Computed values

Within MS2, BaSrRhH$_{5}$ in Imm2 (uniaxially strained by +1.2% along [100]) is found to have an atomic volume of 15.0 Å^3/atom.
Within PET-OMat-S (machine-learned potential), UFeSn in P-62m is found to have an atomic volume of 19.2 Å^3/atom.
Within r²SCAN, In3GaSb4 in I-42m (+2% uniaxial strain along [110]) is found to have an atomic volume of 33.9 Å^3/atom.
MoRuCo in P6$_{3}$/mmc (uniaxially strained by +2.25% along [1-100]) was studied in MACE-MPA-0 (machine-learned potential), where its atomic volume equals 13.4 Å^3/atom.
Within HSE, Au7Li in I4/mmm is found to have an atomic volume of 17.0 Å^3/atom.
Within GGA-PBEsol, Co4Ni2Pd3 in Immm is found to have an atomic volume of 12.0 Å^3/atom.
HfFeBC in P4/nmm ((001) biaxial strain, ε = +4.5%) was studied in PET-OMat-S (machine-learned potential) (remark: not the ground state), where its atomic volume equals 11.3 Å^3/atom.
HfCr$_{3}$C$_{2}$N$_{2}$ in C2/m was studied in r²SCAN, where its atomic volume equals 9.3 Å^3/atom.
Within MACE-MPA-0 (machine-learned potential), ψ-Au$_{3}$In$_{2}$ is found to have an atomic volume of 22.1 Å^3/atom.
Measurements on TaSe2 (P63/mmc) find a volume of 21.67 Å³/atom (diffraction). Within rVV10, 3R-TaSe$_{2}$ is found to have an atomic volume of 22.9 Å^3/atom.
In experiments on ScP (Fm-3m), the volume is 18.74 Å³/atom (diffraction). Within r²SCAN, ScP in P-6m2 is found to have an atomic volume of 19.6 Å^3/atom.
Ge$_{8}$H$_{24}$N$_{6}$NiO$_{4}$ in P-1 was studied in r2SCAN+rVV10, where its atomic volume equals 11.9 Å^3/atom.
TiNiSi3 in Cmmm was studied in r2SCAN+rVV10, where its atomic volume equals 14.1 Å^3/atom.
As measured, unstrained Ag15P4S16Cl3 (I-43d) has a volume of 21.49 Å³/atom (diffraction). Within HSE, Ag$_{15}$P$_{4}$S$_{16}$Cl$_{3}$ in I-43d ((110) biaxial strain, ε = -3%) is found to have an atomic volume of 21.7 Å^3/atom.
Within r²SCAN, AlB$_{3}$As$_{4}$ in R3m (uniaxially strained by +1% along [1-100]) is found to have an atomic volume of 16.0 Å^3/atom.
Ru$_{2}$NiPtSi$_{2}$ in P4/mmm was studied in SevenNet-l3i5 (machine-learned potential), where its atomic volume equals 13.0 Å^3/atom.
Measurements on NiSi (Pnma) find a volume of 12.10 Å³/atom (diffraction). Within r²SCAN, NiSi in Pmmm is found to have an atomic volume of 10.9 Å^3/atom.
Fe5Co2Ni in R3m (+2.4% biaxial strain in the (0001) plane) was studied in PET-OMat-S (machine-learned potential), where its atomic volume equals 11.8 Å^3/atom.
As measured, C4H6O2S2 (P-1) at ambient pressure has a volume of 10.92 Å³/atom (153 K, diffraction). C$_{4}$H$_{6}$O$_{2}$S$_{2}$ in P-1 (under 4.5 GPa) was studied in r2SCAN+D3(BJ), where its atomic volume equals 8.7 Å^3/atom.
In the lab, Ti3Au (Pm-3n) shows a volume of 16.54 Å³/atom (diffraction). Within EAM (force field), β-Ti3Au in Pm-3n is found to have an atomic volume of 18.4 Å^3/atom.
Hf$_{4}$ZrS$_{8}$Te$_{2}$ in P3m1 was studied in rVV10, where its atomic volume equals 24.4 Å^3/atom.
ZrMo$_{2}$SiC$_{4}$ in P3m1 was studied in MS-PBEl, where its atomic volume equals 12.9 Å^3/atom.
In experiments on C12H12N2Te2 (P-1) at ambient pressure, the volume is 11.63 Å³/atom (93 K, diffraction). C$_{12}$H$_{12}$N$_{2}$Te$_{2}$ in P-1 (under 6 GPa) was studied in rVV10, where its atomic volume equals 9.1 Å^3/atom.
Ag4Hf2Se5S in Pm was studied in GGA-PBEsol, where its atomic volume equals 24.6 Å^3/atom.
C6H6In2Br2Se4 in P-1 (at 1 GPa) was studied in rVV10, where its atomic volume equals 17.3 Å^3/atom.
Within GGA-PBEsol, Sr$_{4}$CoNi$_{3}$Ga$_{8}$ in Cm is found to have an atomic volume of 19.5 Å^3/atom.
IrRu7 in Fm-3m was studied in GGA-PBEsol, where its atomic volume equals 13.4 Å^3/atom.
Within r²SCAN, Ba$_{2}$Ca$_{4}$Si$_{3}$GeO$_{14}$ in Pm is found to have an atomic volume of 15.8 Å^3/atom.
Within MS0, α-CW$_{2}$ in P-3m1 is found to have an atomic volume of 12.4 Å^3/atom.
Nb$_{10}$Ga$_{7}$ in P-31m was studied in r²SCAN, where its atomic volume equals 16.9 Å^3/atom.
MoPtTi in Cmmm was studied in r²SCAN, where its atomic volume equals 15.5 Å^3/atom.
ZnHg$_{2}$SSe$_{2}$ in Cmc2$_{1}$ was studied in r²SCAN, where its atomic volume equals 25.9 Å^3/atom.